Computed values

TaVGe2 (R3) by r2SCAN => ρ 10.06 g/cm³, energy relative to competing phases 85 meV per atom, cohesive energy of the solid 5.37 eV/atom, D(EF) 0.40 per eV per atom
CsMnAs (P4/nmm) by r²SCAN+rVV10 => total magnetic moment per atom 0.0 μ_B/atom
monoclinic NiCu2O3 (C2/m) by r²SCAN+U => bulk modulus K 159 GPa
monoclinic RuZrCu2O6 (P21) by r2SCAN => formation enthalpy -1.7 eV/atom
LiBaInP2 (I-4m2) by HSEsol => cell volume per atom 22 Å³/atom
NiCoMoS4 (I-4) by r²SCAN+rVV10 (remark: the magnetic order is undecided) => maximum local magnetic moment 2.05 μB, saturation magnetic polarisation Js 0.11 T, Fermi-level spin polarization magnitude 61 %, FM stabilisation energy against the most favourable competing order 1 meV per magnetic atom
calcium ferrite-type V2NaO4, element: Na by r²SCAN+U => average binding energy of the Na atoms 2.76 eV/atom, average voltage for full Na extraction 2.76 V, relative volume increase over the lattice with all sodium extracted 7.3 %, ΔE vs. competing phases (all Na extracted) 69 meV per atom, maximum strain on full Na extraction 4.9 %
rhombohedral GaPt2B2 (R-3) by r2SCAN => total magnetic moment per atom 0.0 μ_B/atom
orthorhombic PtNi2O4 (Pbam) by r²SCAN+U => maximum local magnetic moment 1.66 μB, saturation magnetic polarisation Js 0.00 T, FM stabilisation energy against the most favourable competing order -36 meV per magnetic atom
rock salt MgSe (Fm-3m) by the relaxation of a second structure type (r²SCAN) => change in DFT band gap on going to the zinc-blende structure 0.86 eV, relative change in volume on going to the zincblende phase 28.3 %
BaIrO4 (P-1) by HSE06 => calculated bandgap 1.8 eV
orthorhombic NaSbO3 (Ima2), no spin by r2SCAN => cell volume per atom 17 Å³/atom; vs experiment: NaSbO3 (R-3): volume 12.92 Å³/atom (diffraction)
HgCdO2 (P21/c) by r²SCAN+rVV10 => shear modulus G 28 GPa, Young's modulus 73 GPa
rhombohedral V7O12 (R3c), double counting: following, kelvin: 600 by r²SCAN+DMFT at 600 K, paramagnetic => largest screened local moment along one axis from paramagnetic DMFT 1.91 μB
trigonal Rh3HfMg2 (P-3m1) by r2SCAN => cell volume per atom 15 Å³/atom
Zn2Ni2O5 (C2/m) by r²SCAN+U => formation enthalpy -1.3 eV/atom
monoclinic Fe2GeO5 (C2/c) by r2SCAN => maximum local magnetic moment 3.72 μB, saturation magnetic polarisation Js 0.00 T, FM stabilisation energy against the most favourable competing order -215 meV per magnetic atom
Ni2Pd6B (Pmmm) by r2SCAN (remark: the magnetic order is undecided) => total magnetic moment per atom 0.0 μ_B/atom
monoclinic Cr3NiO6 (Pc) by r²SCAN+U => ρ 5.37 g/cm³, D(EF) 0.316 per eV per atom
rhombohedral FeMnO3 (R3) by r2SCAN => cell volume per atom 10 Å³/atom
trigonal In3CaGe4 (P-3m1) by r2SCAN => ρ 5.40 g/cm³, energy relative to competing phases 89 meV per atom, cohesive energy of the solid 3.24 eV/atom, D(EF) 0.22 per eV per atom
tetragonal FeSr2LiN2 (P42/mmc) by r2SCAN (remark: not an altermagnet) => spin polarisation of the current along its most favourable direction 0.00 %, maximum altermagnetic spin splitting 0.00 eV, mean altermagnetic spin-splitting energy ⟨ΔE⟩ 0.000 eV
orthorhombic InMg3LaAs4 (Pnma) by r²SCAN+rVV10 => ρ 4.39 g/cm³, energy relative to competing phases 58 meV per atom, cohesive energy of the solid 3.59 eV/atom
Nb4Ni2C (Fd-3m) by r2SCAN => shear modulus G 97 GPa, Young's modulus 254 GPa
hexagonal MgLiCsH4 (P63) by r2SCAN => formation enthalpy -0.3 eV/atom
AlMoO3(PO4) (P1) by r²SCAN+rVV10 => ρ 3.06 g/cm³, energy relative to competing phases 35 meV per atom, cohesive energy of the solid 5.86 eV/atom
trigonal Nb3LaTe3O18 (P-3m1) by PBEsol => cell volume per atom 14 Å³/atom
monoclinic Pb2Li2S3 (C2/m) by a photovoltaic cell's simulation (drift-diffusion, with HSE06's gap and AMSET on r²SCAN's bands) => power conversion efficiency under lamp illumination 3.8 %, fill factor under lamp illumination 54 %, short-circuit responsivity under the lamp spectrum 292 mA/W, PV cell open circuit voltage under lamp irradiation 0.24 V
YBiO4 (P2/c) by HSE06 => calculated direct band gap 2.21 eV
orthorhombic GeSbAsSe5 (Pnma) by r²SCAN+rVV10 => ρ 5.20 g/cm³, energy relative to competing phases 12 meV per atom, cohesive energy of the solid 3.16 eV/atom
Al2Te2S (P21/c) by r²SCAN+rVV10 => formation enthalpy -0.7 eV/atom
tetragonal AlPt2Cs (I-42d) by r2SCAN => cell volume per atom 27 Å³/atom